{"compound": "Ag4Hg3Sn2Se9", "space_group": "P1, No. 1", "method": "r²SCAN", "remark": "without LO-TO splitting", "highest zone-center phonon [cm-1]": 231}
{"compound": "Sr2HfS4", "space_group": "Pbam, No. 55", "method": "r²SCAN", "remark": "without LO-TO splitting", "highest zone-center phonon [cm-1]": 337}
{"compound": "Cs2Sr3Cl8", "space_group": "C2/m", "method": "r²SCAN+rVV10", "remark": "without LO-TO splitting", "highest zone-center phonon [cm-1]": 208}
{"compound": "pyrochlore Y2Cr2O7", "method": "r²SCAN+U", "remark": "without LO-TO splitting", "highest zone-center phonon [cm-1]": 710}
{"compound": "Sc2O3", "space_group": "R-3c, No. 167", "method": "r²SCAN", "remark": "without LO-TO splitting", "highest zone-center phonon [cm-1]": 649, "measured": "Sc2O3 (Ia-3): highest zone-centre phonon 669 cm⁻¹ (powder, Raman)"}
{"compound": "Cs3Sr2H7", "space_group": "I4/mmm, No. 139", "method": "r²SCAN", "remark": "without LO-TO splitting", "highest zone-center phonon [cm-1]": 1115}
{"compound": "Ba2BiInS5", "space_group": "Cmc2_1, No. 36", "method": "r²SCAN+rVV10", "remark": "without LO-TO splitting", "highest zone-center phonon [cm-1]": 345}
{"compound": "Gd2S3-type Y2O3", "method": "r²SCAN", "remark": "without LO-TO splitting", "highest zone-center phonon [cm-1]": 598, "measured": "Y2O3 (Ia-3): highest zone-centre phonon 592 cm⁻¹ (powder, Raman)"}
{"compound": "olivine Cd2GeO4", "method": "HSEsol", "remark": "without LO-TO splitting", "highest zone-center phonon [cm-1]": 777}
{"compound": "Gd3GaO6", "space_group": "Cmc2_1, No. 36", "method": "r²SCAN", "remark": "without LO-TO splitting", "highest zone-center phonon [cm-1]": 663}
{"compound": "Ba2CrNbO6", "space_group": "P6_3/mmc, No. 194", "method": "r²SCAN", "remark": "without LO-TO splitting", "highest zone-center phonon [cm-1]": 799}
{"compound": "Ba2CrTaO6", "space_group": "P6_3/mmc, No. 194", "method": "r²SCAN", "remark": "without LO-TO splitting", "highest zone-center phonon [cm-1]": 833}
{"compound": "La2O2(O2)", "space_group": "C2/m, No. 12", "method": "r²SCAN", "remark": "without LO-TO splitting", "highest zone-center phonon [cm-1]": 870}
{"compound": "Ba2HfTiO6", "space_group": "Fm-3m", "method": "r²SCAN", "remark": "without LO-TO splitting", "highest zone-center phonon [cm-1]": 786}
{"compound": "Hf3SiO8", "space_group": "I-42m, No. 121", "method": "HSE06", "remark": "without LO-TO splitting", "highest zone-center phonon [cm-1]": 859}
{"compound": "Y2ZrO5", "space_group": "Pnma, No. 62", "method": "r²SCAN", "remark": "without LO-TO splitting", "highest zone-center phonon [cm-1]": 660}